{"compound": "gallium vanadium carbide GaVC2", "space_group": "No. 186", "method": "PBEsol", "remark": "without LO-TO splitting", "highest-frequency Γ mode without LO–TO splitting [cm^-1]": 829}
{"compound": "SnSi3", "space_group": "P-3m1", "system": "-1.5% biaxial strain in the (10-10) plane, other dimensions held", "method": "GFN1-xTB (tight binding)", "remark": "without LO-TO splitting", "highest-frequency Γ mode without LO–TO splitting [cm^-1]": 481}
{"compound": "copper oxide Cu2O", "space_group": "No. 224", "system": "+2.4% equibiaxial strain in (111)", "experiment": "unstrained Cu2O (cuprite, Pn-3m): highest zone-centre phonon = 605 cm⁻¹ (single crystal, infrared reflectance with Kramers-Kronig transformation)", "method": "PET-OMAD-S (machine-learned potential)", "remark": "without LO-TO splitting", "highest-frequency Γ mode without LO–TO splitting [cm^-1]": 658}
{"compound": "rock-salt TiC", "method": "PW91", "remark": "without LO-TO splitting", "highest-frequency Γ mode without LO–TO splitting [cm^-1]": 509}